crystal	symmetry	system	expt.	theory	remark	result
cristobalite-type boron arsenate	-	-	volume = 11.26 Å³/atom (diffraction)	optB86b-vdW	-	V/N 11.4 Å³ per atom
dipotassium tetrabromopalladate (K₂PdBr₄)	P4/mmm	-	formation enthalpy = -938.1 kJ/mol (298.15 K, National Bureau of Standards selected thermochemical value)	DFT-PBE	-	E_f -1.29 eV per atom
titanium monosilicide (TiSi)	Cmmm	+3% biaxial strain parallel to (100)	-	DFT (r2SCAN)	doubtful	total energy per atom referenced to zero strain 14.92 meV/atom
Fe₆AgNi	P6̄m2	-	-	MACE-MPA-0 (machine-learned potential)	-	lowest Γ-point phonon frequency excluding acoustic modes (imaginary reported as negative) 62.35 cm⁻¹
FeCo₂Pd	P6̄m2	-	-	PET-OMat-S (machine-learned potential)	-	C44 39.62 GPa; Poisson's ratio (Voigt–Reuss–Hill average) 0.359; aggregate compressional wave velocity V_P 4.880 km s⁻¹; S-wave velocity of the polycrystalline material 2.288 km s⁻¹; θ_D from the mean sound velocity 331.9 K
Sn₂Ge₂SeTe₃	Cm	ε_[001] = +0.75%, uniaxial	-	GLLB-SC	-	orientationally averaged effective hole mass (harmonic average) 0.297 m_0
InAuSb₂	P4̄m2	using the InGaSb₂ cell parameters	-	DFT-PBE	-	avg. NN distance r_NN 2.744 Å; mean Au-site bond distance (CN = 4) 2.702 Å
InScN₂	P4/mmm	-	-	DFT (LDA)	doubtful	m_e* 0.23 m_0